How well do first-principles methods describe La5NiRe3O16 (P-1)?

Volume: calculated: r²SCAN+U 12.87 Å³/atom; PBE+U 13.14 Å³/atom | lab: 12.87 Å³/atom (diffraction)
Curie-Weiss temperature: calculated: r²SCAN+U -78 K | lab: -217 K (pillared perovskite)